{"compound": "Ta2HfAsP2", "space_group": "Amm2", "method": "PET-MAD-S 1.6 (machine-learned potential)", "remark": "without LO-TO splitting", "highest Γ-point phonon frequency [1/cm]": 369}
{"compound": "gamma-GaSe", "system": "+0.8% uniaxial deformation along [11-20]", "method": "BEEF-vdW", "remark": "doubtful: the differences between the cells may be largely numerical noise or rounding; without LO-TO splitting", "highest Γ-point phonon frequency [1/cm]": 287, "measured": "unstrained GaSe (γ, R3m): highest zone-centre phonon 307.4 cm⁻¹ (single crystal, 298 K, A1 mode, Raman scattering)"}
{"compound": "AlNiSc2", "space_group": "P4/mmm", "method": "vdW-DF2", "remark": "without LO-TO splitting", "highest Γ-point phonon frequency [1/cm]": 261}
{"compound": "orthorhombic MgSiN2", "space_group": "Pna21", "system": "+0.75% biaxial strain in the (100) plane", "method": "r²SCAN", "remark": "without LO-TO splitting", "highest Γ-point phonon frequency [1/cm]": 956, "measured": "unstrained MgSiN2 (wurtzite-derived orthorhombic, Pna21): highest zone-centre phonon 1026 cm⁻¹ (powder, Raman)"}
{"compound": "Nb2Ta", "space_group": "C2/m", "method": "MACE-MPA-0 (machine-learned potential)", "remark": "without LO-TO splitting", "highest Γ-point phonon frequency [1/cm]": 180}
{"compound": "Ca2Pb3O8", "space_group": "C2/m", "system": "at 15 GPa", "method": "GGA-PBEsol", "remark": "without LO-TO splitting", "highest Γ-point phonon frequency [1/cm]": 613}
{"compound": "ScLi2BS4", "space_group": "I-4", "method": "HSE06", "remark": "without LO-TO splitting", "highest Γ-point phonon frequency [1/cm]": 615}
{"compound": "Zn2HgCdTe4", "space_group": "P-4m2", "method": "PBEsol+D3", "remark": "without LO-TO splitting", "highest Γ-point phonon frequency [1/cm]": 209}
{"compound": "SnZn2SiN4", "space_group": "I-4", "method": "GGA-PBEsol", "remark": "without LO-TO splitting", "highest Γ-point phonon frequency [1/cm]": 777}
{"compound": "RhCa2", "space_group": "Fm-3m", "method": "GGA-PBEsol", "remark": "without LO-TO splitting", "highest Γ-point phonon frequency [1/cm]": 202}
{"compound": "SnBr2", "space_group": "C2/m", "method": "rVV10", "remark": "without LO-TO splitting", "highest Γ-point phonon frequency [1/cm]": 153}
{"compound": "Ga3BP4", "space_group": "P-4m2", "method": "PET-OMAD-S (machine-learned potential)", "remark": "without LO-TO splitting", "highest Γ-point phonon frequency [1/cm]": 633}